DFT results

1. L10 VIr (P4/mmm): r²SCAN unit cell dimension a 2.743 Å, length of lattice vector c 3.642 Å, crystallographic density D_x 14.74 g/cm3, mean nearest-neighbour (NN) spacing 2.660 Å, mean separation ⟨d⟩ between vanadium and its 12 closest neighbors 2.688 Å; vs observed: a = 2.77, c = 3.651 Å (diffraction)
2. cubic Hf3N4 (I-43d), Pd substituting for Hf, 16.7% Pd: GGA-PBEsol unit cell dimension a 6.687 Å, average nearest-neighbor distance at the 8-coordinate dopant site 2.334 Å, change in cell volume per atom 1.590 %
3. GdPd2Ge2 (Fmmm): GGA-PBEsol unit cell dimension a 5.973 Å, unit cell dimension b 5.962 Å, length of lattice vector c 10.11 Å, crystallographic density D_x 9.509 g/cm3, mean nearest-neighbour (NN) spacing 2.608 Å, mean separation ⟨d⟩ between germanium and its 5 closest neighbors 2.474 Å
4. TiRu2Al (P4/mmm): r²SCAN unit cell dimension a 3.035 Å, length of lattice vector c 6.024 Å, crystallographic density D_x 8.287 g/cm3, mean nearest-neighbour (NN) spacing 2.616 Å, shortest interatomic distance 2.610 Å
5. double perovskite MgLa2GeO6, point defect Nb_Ge, on 1 of 4 sublattice sites: r²SCAN unit cell dimension a 5.577 Å, length of lattice vector c 13.36 Å, average nearest-neighbor distance at the 6-coordinate dopant site 2.025 Å, change in cell volume per atom 2.273 %
6. Hf4TaC5 (R-3m): r²SCAN unit cell dimension a 3.249 Å, length of lattice vector c 39.86 Å
7. LaAl3O6 (C2/c): HSE unit cell dimension a 10.82 Å, unit cell dimension b 8.894 Å, length of lattice vector c 6.216 Å
8. cubic double perovskite Sr2AlNbO6, point defect Rb_Sr, on 1 of 8 sublattice sites: r²SCAN unit cell dimension a 7.805 Å, average nearest-neighbor distance at the 12-coordinate dopant site 2.825 Å, change in cell volume per atom 0.663 %
9. TaMoN (P4/nmm): GGA-PBEsol unit cell dimension a 3.065 Å, length of lattice vector c 7.751 Å; vs observed: a = 3.081, c = 7.8 Å (Z phase, filled θ-CuTi type)
10. Sr2NF, (001) slab, thickness: approx. 13 Å: GGA-PBEsol unit cell dimension a 7.472 Å, unit cell dimension b 7.472 Å, mean nearest-neighbour (NN) spacing 2.535 Å, vertical distance between the top and bottom atoms 10.64 Å
11. VCrFe (P4/nmm): GGA-PBEsol unit cell dimension a 2.852 Å, length of lattice vector c 8.469 Å, crystallographic density D_x 7.654 g/cm3, mean nearest-neighbour (NN) spacing 2.428 Å, shortest interatomic distance 2.428 Å
12. TaW3MoN5 (P3m1), point defect P_N (site 1 of 5), on 1 of 20 sublattice sites: r²SCAN unit cell dimension a 2.902 Å, length of lattice vector c 14.44 Å, average nearest-neighbor distance at the 6-coordinate dopant site 2.333 Å, change in cell volume per atom 2.310 %
13. Cr6RuPd (Pm-3): GGA-PBEsol unit cell dimension a 4.593 Å, crystallographic density D_x 8.904 g/cm3, mean nearest-neighbour (NN) spacing 2.285 Å, mean separation ⟨d⟩ between chromium and its 14 closest neighbors 2.669 Å
14. Ni2Ge (P63/mmc): r²SCAN unit cell dimension a 3.979 Å, length of lattice vector c 5.035 Å; vs observed: a = 3.95, c = 5.04 Å (NiAs type)
15. HfVO4 (C2/m), Sc substituting for V, 1 in 6: HSE unit cell dimension a 12.69 Å, unit cell dimension b 3.860 Å, length of lattice vector c 6.732 Å, average distance from the dopant site to its nearest neighbor 1.896 Å, change in cell volume per atom 1.564 %
16. Ba2LaTaO6 (R-3), Ir substituting for Ta, 1 in 4: r²SCAN unit cell dimension a 6.138 Å, length of lattice vector c 14.78 Å, average nearest-neighbor distance at the 6-coordinate dopant site 1.974 Å, change in cell volume per atom -0.749 %
17. Sr2Rh (Fm-3m): r²SCAN unit cell dimension a 7.286 Å, crystallographic density D_x 4.777 g/cm3, mean nearest-neighbour (NN) spacing 3.155 Å, shortest interatomic distance 3.155 Å
18. ZrPtSe2Te2 (P3m1), point defect Bi_Se (next to 3 Zr), on 1 of 8 sublattice sites: r2SCAN+D3(BJ) unit cell dimension a 3.886 Å, length of lattice vector c 11.76 Å, average nearest-neighbor distance at the 3-coordinate dopant site 2.968 Å, change in cell volume per atom -0.373 %
19. TaW2Mo2 (R-3m), point defect Ti_W, on 1 of 14 sublattice sites: r²SCAN unit cell dimension a 4.510 Å, length of lattice vector c 13.74 Å, average nearest-neighbor distance at the 8-coordinate dopant site 2.764 Å, change in cell volume per atom -0.065 %
20. HgZn3S3Te (Cm): GGA-PBEsol unit cell dimension a 6.842 Å, unit cell dimension b 3.955 Å, length of lattice vector c 13.55 Å, crystallographic density D_x 5.704 g/cm3, mean nearest-neighbour (NN) spacing 2.397 Å, mean separation ⟨d⟩ between tellurium and its 4 closest neighbors 2.716 Å
21. V7Pt (Im-3m), point defect Ni_Pt, on 1 of 4 sublattice sites: r²SCAN unit cell dimension a 5.955 Å, average nearest-neighbor distance at the 8-coordinate dopant site 2.534 Å, change in cell volume per atom -1.033 %
22. Ni (Fm-3m), point defect W_Ni, 12.5% W substitution: GGA-PBEsol unit cell dimension a 3.529 Å, average nearest-neighbor distance at the 12-coordinate dopant site 2.496 Å, change in cell volume per atom 5.918 %
23. LaAl2Si2 (P-3m1): r²SCAN unit cell dimension a 4.228 Å, length of lattice vector c 7.041 Å
24. Mn2Ta2O7 (C2/m): HSE (remark: not the ground state) unit cell dimension a 6.572 Å, unit cell dimension b 9.109 Å, length of lattice vector c 5.383 Å, crystallographic density D_x 6.120 g/cm3, mean nearest-neighbour (NN) spacing 1.905 Å, lattice angle β of the conventional cell 100.6 °
25. L12 PtNi3 (Pm-3m), Mg substituting for Pt, 1 in 8: GGA-PBEsol unit cell dimension a 3.600 Å, average nearest-neighbor distance at the 12-coordinate dopant site 2.555 Å, change in cell volume per atom -0.053 %
26. wolframite-type GaTaO4 (P2/c), Ni substituting for Ga, 25% Ni: r²SCAN unit cell dimension a 4.583 Å, unit cell dimension b 5.575 Å, length of lattice vector c 4.981 Å, average nearest-neighbor distance at the 6-coordinate dopant site 1.995 Å, change in cell volume per atom 0.035 %
27. NbMo3S2Se6 (P-6m2): r2SCAN+D3(BJ) unit cell dimension a 3.304 Å, length of lattice vector c 25.63 Å
28. VPt4 (C2/m), point defect Mn_V, on 1 of 6 sublattice sites: r²SCAN (remark: doubtful) unit cell dimension a 8.744 Å, unit cell dimension b 3.900 Å, length of lattice vector c 6.181 Å, average nearest-neighbor distance at the 12-coordinate dopant site 2.773 Å, change in cell volume per atom 0.961 %
29. A15 Cr3Si, point defect In_Cr, on 1 of 24 sublattice sites: r²SCAN unit cell dimension a 4.523 Å, average nearest-neighbor distance at the 14-coordinate dopant site 2.695 Å, change in cell volume per atom 2.926 %
30. TaW2Mo8 (C2/m): r²SCAN unit cell dimension a 13.05 Å, unit cell dimension b 4.477 Å, length of lattice vector c 6.897 Å, crystallographic density D_x 12.52 g/cm3, mean nearest-neighbour (NN) spacing 2.721 Å, lattice angle β of the conventional cell 120.0 °
31. AlB2 (P6/mmm): r²SCAN unit cell dimension a 2.990 Å, length of lattice vector c 3.267 Å, crystallographic density D_x 3.191 g/cm3, mean nearest-neighbour (NN) spacing 1.943 Å, mean separation ⟨d⟩ between aluminum and its 12 closest neighbors 2.376 Å; vs observed: a = 3.01, c = 3.26 Å (AlB2 type), density 3.19 g/cm³ (hexagonal, X-ray)
32. Ca5As3 (P63/mcm), point defect Ta_Ca (14-fold site), on 1 of 20 sublattice sites: r²SCAN unit cell dimension a 8.463 Å, length of lattice vector c 6.649 Å, average nearest-neighbor distance at the 14-coordinate dopant site 3.234 Å, change in cell volume per atom -3.078 %